When BaCuB2O5 (C2) is calculated with r2SCAN+D3, the V/N is 12.9 Å^3/atom. When it is measured, the volume is 13.04 Å³/atom (diffraction).